First-principles data

Experimentally, GdIr2B2 (Fddd) has a volume of 14.56 Å³/atom (diffraction). Within PBE+U, GdIr$_{2}$B$_{2}$ (Fddd, #70) is found to have an average volume per atom of 15 Å^3/atom.
Within PET-OMat-S+D3(BJ) (machine-learned potential), CuPt-ordered Ga$_{2}$PAs (R3m, #160) is found to have an average volume per atom of 22 Å^3/atom.
Experiment gives unstrained LiCl (Fm-3m) a volume of 17.00 Å³/atom (diffraction). rock-salt LiCl (-1% biaxial strain in the (001) plane) was studied in r²SCAN+D3(BJ), where its average volume per atom equals 16 Å^3/atom.
CdZn4S5 (P3m1) (-2% biaxial strain in the (0001) plane) was studied in DFT (r2SCAN), where its average volume per atom equals 20 Å^3/atom.
SnGeSe$_{4}$ (P2/m, #10) (+1.5% biaxial strain in the (100) plane) was studied in DFT (LDA), where its average volume per atom equals 23 Å^3/atom.
Measurements on unstrained InN (P63mc) find a volume of 15.39 Å³/atom (diffraction). wurtzite InN (+1.5% uniaxial strain along [1-100]) was studied in LAK, where its average volume per atom equals 16 Å^3/atom.
Within PET-MAD-S 1.6 (machine-learned potential), B$_{12}$PbSi (P4/mmm, #123) is found to have an average volume per atom of 10 Å^3/atom.
When PbO (P4/nmm) is measured, the volume is 19.88 Å³/atom (300 K, diffraction). PbO (Cmce, #64) was studied in DFT (LDA), where its average volume per atom equals 18 Å^3/atom.
PdPt2 (P63/mmc) was studied in EAM (force field), where its average volume per atom equals 15 Å^3/atom.
Within DFT (PBE), SnZn$_{4}$O$_{5}$ (R3m, #160) is found to have an average volume per atom of 14 Å^3/atom.
Within EAM (force field), Co2PtNi2 (R3m) (+2.4% biaxial strain in the (0001) plane) is found to have an average volume per atom of 12 Å^3/atom.
Al$_{3}$P$_{2}$As (Cc, #9) was studied in DFT (PBEsol), where its average volume per atom equals 21 Å^3/atom.
LuFe6Ge6 (P6/mmm) was studied in DFT (PBE), where its average volume per atom equals 14 Å^3/atom.
YAl$_{2}$N$_{3}$ (C2/c, #15) was studied in DFT (r2SCAN), where its average volume per atom equals 11 Å^3/atom.
Within PET-OMAD-S (machine-learned potential), Co2NiSi6 (I4/mmm) (+2% uniaxial strain along [110]) is found to have an average volume per atom of 13 Å^3/atom.
Within DFT (PBEsol), NiCu (C2/m, #12) is found to have an average volume per atom of 11 Å^3/atom.